formula  symmetry  system  method  result  lab value
orthorhombic BaSeF  Cmce  -  diffusion Monte Carlo on cohesion (with LDA's fixed nodes, against r2SCAN+rVV10)  DMC correction to the cohesive energy -0.14 eV atom⁻¹  -
orthorhombic LiCoCrO<sub>4</sub>  Imma  -  r2SCAN+U  V/N 10 Å³ per atom  -
tetragonal Li<sub>3</sub>SbSe<sub>4</sub>  I-42m  -  DFT (r2SCAN)  V/N 25 Å³ per atom  -
skutterudite cobalt triphosphide  -  compare: elements  DFT (LDA)  LDA equilibrium volume 13.68 Å³ per atom; energy of formation ΔE<sub>f</sub> (DFT-LDA) -0.666 eV atom⁻¹  volume = 14.33 Å³/atom (diffraction), formation enthalpy = -204.6 kJ/mol (298 K)
monoclinic ScV<sub>2</sub>O<sub>6</sub>  Cm  -  r2SCAN+U  density 3.99 g/cc; E<sub>compound</sub> − E<sub>competing</sub> phases 54 meV per atom  -
LiNbO3-type lithium tantalate  -  -  derived from the RPA on the volume (on r2SCAN's orbitals)  density calculated in the random-phase approximation 7.51 g/cc  density = 7.454 g/cm³ (R3c)
monoclinic In<sub>5</sub>As<sub>3</sub>S<sub>3</sub>  Cm  -  r2SCAN+rVV10  net magnetic moment μ 0.0 μB/atom  -
tetragonal Mn<sub>3</sub>P  I-4  -  DFT (r2SCAN)  bulk modulus K 76 GPa  -
HT-TbTiGe  -  -  DFT (r2SCAN)  shear modulus of elasticity 59 GPa; Young's modulus 145 GPa  -
orthorhombic Hf<sub>3</sub>BN<sub>2</sub>  Immm  -  DFT (r2SCAN)  density 12.88 g/cc; E<sub>compound</sub> − E<sub>competing</sub> phases 10 meV per atom; E<sub>coh</sub> per atom 7.38 eV atom⁻¹; electronic DOS g(E<sub>F</sub>) 0.21 per eV per atom  -
Ca2FeH6  Fm-3m  -  DFT (r2SCAN)  V/N 9 Å³ per atom  -
orthorhombic K<sub>2</sub>NaAlAs<sub>2</sub>  Ibam  -  hybrid DFT (HSE06)  calculated energy band gap 1.9 eV  -
hexagonal LaRhTe  P6<sub>3</sub>/mmc  -  r2SCANh  net magnetic moment μ 0.0 μB/atom  -
orthorhombic LiCuS<sub>2</sub>  Cccm  -  DFT (r2SCAN)  density 3.50 g/cc; E<sub>coh</sub> per atom 3.38 eV atom⁻¹  -
BaPt3Si  P4mm  -  DFT (r2SCAN)  net magnetic moment μ 0.0 μB/atom  -
monoclinic PbTi<sub>3</sub>O<sub>7</sub>  P2<sub>1</sub>/m  -  Slack's formula on r2SCAN's elastic constants  κ<sub>lat</sub> at 300 K from Slack's equation 5.9 W m⁻¹ K⁻¹  -